1. orthorhombic TaCrN2 (space group Imm2): PET-OMat-S (machine-learned potential) (remark: without LO-TO splitting) top zone-centre optical mode 672 cm^-1
2. cubic SrTiO3 (space group Pm-3m): PBEsol (remark: without LO-TO splitting) top zone-centre optical mode 533 cm^-1 [experimental value: highest zone-centre phonon = 546 cm⁻¹ (cubic perovskite, earlier experimental reports)]
3. trigonal Y2InAlN4 (space group P3m1): PBEsol (remark: without LO-TO splitting) top zone-centre optical mode 743 cm^-1
4. trigonal Zn3SeTe2 (space group P3m1): PBEsol+D3 (remark: without LO-TO splitting) top zone-centre optical mode 240 cm^-1
5. white tin (Sn), -2% biaxial strain in the (001) plane: PBEsol (remark: without LO-TO splitting) top zone-centre optical mode 147 cm^-1 [experimental value: Sn (β-Sn, I41/amd): highest zone-centre phonon = 126.6 cm⁻¹ (Γ5 mode, zero-pressure value of fit to pressure data, Raman spectroscopy)]
6. KScRu2O6 (space group P4/mmm): MACE-MPA-0 (machine-learned potential) (remark: without LO-TO splitting) top zone-centre optical mode 776 cm^-1
7. MoSn2 (space group P6222), +1.6% biaxial strain in the (0001) plane: PBEsol (remark: without LO-TO splitting) top zone-centre optical mode 209 cm^-1
8. MoSSe, free-standing 2D crystal, -1% biaxial strain in its plane: GFN1-xTB (tight binding) (remark: without LO-TO splitting) top zone-centre optical mode 382 cm^-1
9. Zr4HfCN4 (space group R3m): MACE-MPA-0 (machine-learned potential) (remark: without LO-TO splitting) top zone-centre optical mode 528 cm^-1
10. CoCuSnBi (space group P3m1): PET-OMat-S (machine-learned potential) (remark: without LO-TO splitting) top zone-centre optical mode 211 cm^-1
11. rhombohedral ordered In0.25Ga0.75Sb (space group R3m): PET-OMAD-S (machine-learned potential) (remark: without LO-TO splitting) top zone-centre optical mode 210 cm^-1
12. trigonal Hg6S2Se3Te (space group P3m1): Stillinger-Weber (force field) (remark: without LO-TO splitting) top zone-centre optical mode 334 cm^-1
13. orthorhombic PbSnO3 (space group Cmcm): PBE+D3(BJ) (remark: without LO-TO splitting) top zone-centre optical mode 602 cm^-1
14. monoclinic In3Na5O4 (space group Cm): MACE-MPA-0 (machine-learned potential) (remark: without LO-TO splitting) top zone-centre optical mode 578 cm^-1
15. hexagonal Pd2TiNiGe2 (space group P-6m2): PET-OMat-S (machine-learned potential) (remark: without LO-TO splitting) top zone-centre optical mode 271 cm^-1
16. trigonal BAlPSb (space group P3m1): MACE-MPA-0 (machine-learned potential) (remark: without LO-TO splitting) top zone-centre optical mode 549 cm^-1
17. MoSe2, free-standing 2D crystal, on the lattice of MoS2: r2SCAN+rVV10+SOC (remark: without LO-TO splitting) top zone-centre optical mode 365 cm^-1
18. EuSnO2Cl2 (space group P4mm): MACE-MPA-0 (machine-learned potential) (remark: without LO-TO splitting) top zone-centre optical mode 486 cm^-1
19. InN (space group F-43m), +2% biaxial strain in the (111) plane: PBE (remark: without LO-TO splitting) top zone-centre optical mode 426 cm^-1 [experimental value: InN (F-43m): highest zone-centre phonon = 457 cm⁻¹ (film, Raman scattering)]
20. tetragonal RuCoAl2 (space group P4/mmm): SevenNet-0 (machine-learned potential) (remark: without LO-TO splitting) top zone-centre optical mode 359 cm^-1
21. KRhIn (space group F-43m): SevenNet-0 (machine-learned potential) (remark: without LO-TO splitting) top zone-centre optical mode 160 cm^-1
22. orthorhombic ordered Sc0.75Al0.25N (space group Cmmm), +1.6% biaxial strain in the (001) plane: PET-OMAD-S (machine-learned potential) (remark: without LO-TO splitting) top zone-centre optical mode 681 cm^-1
23. AgCuCl2 (space group R3m), at 6 GPa: PET-OMAD-S (machine-learned potential) (remark: without LO-TO splitting) top zone-centre optical mode 350 cm^-1
24. rhombohedral Y2In2AlN5 (space group R-3m): MACE-MPA-0+D3(BJ) (machine-learned potential) (remark: without LO-TO splitting) top zone-centre optical mode 597 cm^-1